Simulation summary

crystal, space group, system, functional, remark, calculated energy gap [eV], observed
cubic GaMgRh₂, "Fm3̄m, no. 225", lattice parameters set to MgRh₂Si values, HSE06, -, 0.00, -
triclinic Al₂As₄GaIn₃P₂, "P1, no. 1", -, HSE06, -, 1.61, -
tetragonal CsRbTe, "P4/nmm, no. 129", -, RS-DDH, -, 2.96, -
tetragonal GaNa₂S₄Y, "I4̄, no. 82", -, HSE06, -, 4.06, -
orthorhombic Bi₂O₆Se, "Ccce, no. 68", -, DD-RSH-CAM+SOC, -, 3.84, -
trigonal C₆Si₄TaTi, "P3m1, no. 156", -, HSE06, -, 0.00, -
monoclinic GaIn₃P₂Sb₂, "Cm, no. 8", at a pressure of 2 GPa, r2SCAN, doubtful: the gap is so narrow that the bands may be crossed or inverted, 0.10, -
Ga4AlPAs4, R3m, -, LDA, -, 0.53, -
tetragonal ordered Mg₀.₂Hg₀.₈Te, "I4̄m2, no. 119", -, HISS, -, 0.78, -
tetragonal ordered ZnS₀.₅Te₀.₅, "P4̄m2, no. 115", "ε_[001] = -1.6%, uniaxial", HSE06, -, 1.96, unstrained ZnS0.5Te0.5 (alloy): band gap 2.36 eV
tetragonal As₄GeMg₂Pb, "I4̄, no. 82", -, r²SCAN0+SOC, -, 1.76, -
PtTe2, Fd-3m, -, r²SCAN0, -, 1.00, "PtTe2 (layered 1T, P-3m1): band gap 0.5 eV (monolayer, scanning tunneling spectroscopy)"
rhombohedral AuBi₂K₄Rb, "R3̄m, no. 166", -, r2SCAN, -, 0.73, -
Cd4Co, I4/m, +2.25% biaxial strain in the (001) plane, HSEsol, -, 0.00, -
hexagonal CTi, "P6̄m2, no. 187", lattice parameters set to TiN values, r²SCAN+SOC, -, 0.00, -
LaWN2, P4/mmm, -, HSE06, -, 0.00, -
tetragonal CuLaOTe, "P4/nmm, no. 129", -, HSE06, -, 2.31, "band gap 2.31 eV (298 K, bulk sample)"
rhombohedral BaO₃Ti, "R3m, no. 160", -, r²SCAN+rVV10, -, 2.74, "BaO3Ti (P4mm): band gap 3.1 eV (powder, diffuse reflectance)"
trigonal CdMgSSe, "P3m1, no. 156", -, DD-RSH-CAM, -, 3.46, -
trigonal CsCu₃SSe, "P3m1, no. 156", -, r²SCAN+SOC, -, 1.68, -
trigonal Al₃NiPtRh, "P3m1, no. 156", -1.5% equibiaxial strain in (0001), r2SCAN, -, 0.00, -
cubic GeIr, "P2₁3, no. 198", -, TM, doubtful: the cell isn't fully relaxed, 0.00, "GeIr (phase not stated): band gap 0 eV (a metal, no gap)"
Nb2TiSiC4, P3m1, +2.4% uniaxial strain along [11-20], HSE06, -, 0.00, -
rhombohedral Cd₃HgS₂Se₂, "R3m, no. 160", applied [0001]–[112̄0] shear of +3.38%, HSE06, -, 0.97, -